In3AlP2As2 in No. 38, +1.5% uniaxial deformation along [001] by DFT-PBEsol -> V/N 25.5 A^3/atom
AgGaSe2O8 in No. 12, (001) in-plane biaxial strain of -1% by DFT (r2SCAN) (remark: without LO-TO splitting) -> highest Γ-point phonon frequency 962 cm^-1
ordered PtSe0.5S0.5 in No. 69 by hybrid DFT (HSE06) -> unit cell dimension a 7.189 Å, lattice parameter b 7.191 Å, c-axis lattice parameter 12.44 Å, crystallographic density Dx 10.35 g/cm³, average nearest-neighbor distance ⟨dNN⟩ 2.361 Å, shortest S–neighbor distance in the first coordination shell 2.345 Å
InGa3As2Sb2 in No. 160, (11-20) in-plane biaxial strain of +3% by DFT (r2SCAN) (remark: without LO-TO splitting) -> highest Γ-point phonon frequency 237 cm^-1
Pb3SnSe3Te in No. 160 by DFT (LDA) -> computed lowest direct band-gap energy E_dir 0.199 eV
RbFeF6 in No. 166, constrained to the RbRuF6 lattice by DFT (LDA) -> magnetic moment 0.38 μB per atom
ZrPd2Zn3 in No. 99 by DFT-PBEsol -> V/N 15.1 A^3/atom
rutile ruthenium(IV) oxide, +3.6% shear deformation between [110] and [001] by HSE12s -> near-Fermi-level density of states (DOS, window half-width ≈ 0.2 eV) 0.150 states/eV per atom
Nb2VB4 in No. 71 by PET-OMAD-S (machine-learned potential) (remark: without LO-TO splitting) -> highest Γ-point phonon frequency 904 cm^-1
L10 NiFe in P4/mmm, +3.6% shear strain between [001] and [100] by DFT (LDA) -> magnetic moment 1.47 μB per atom [measured: unstrained Fe0.5Ni0.5 (alloy, Fm-3m): saturation moment per atom 1.69 μB (experimental value quoted from Swartzendruber et al.)]
Sc8Zr2ZnHg in I4/mmm, -1% uniaxial strain along [110] by DFT-PBEsol -> V/N 21.9 A^3/atom
Ga4AlBN6 in R3, +2% uniaxial strain along [0001], other dimensions held by TASK -> computed VBM–CBM gap 3.71 eV
CaAu2Al in No. 166 by WC -> computed VBM–CBM gap 0.00 eV
Ta2Pd3 in Fmmm by PBEsol+DMFT -> highest long-lived on-site d-electron moment in the paramagnetic (PM) phase 0.025 μ_B, largest instantaneous d-shell magnetic moment 0.826 μ_B, mass enhancement factor 1.013
WVS2Se2 in No. 156 by rVV10 -> elastic stiffness coefficient c13 13.23 GPa, elastic stiffness coefficient c33 55.41 GPa, elastic stiffness coefficient c44 11.67 GPa, largest on-site spin moment 0.800 μ_B, VRH Poisson's ratio 0.254
Au4Ag2ZnCd in No. 139, +1% uniaxial deformation along [110] by BLYP -> near-Fermi-level density of states (DOS, window half-width ≈ 0.2 eV) 0.286 states/eV per atom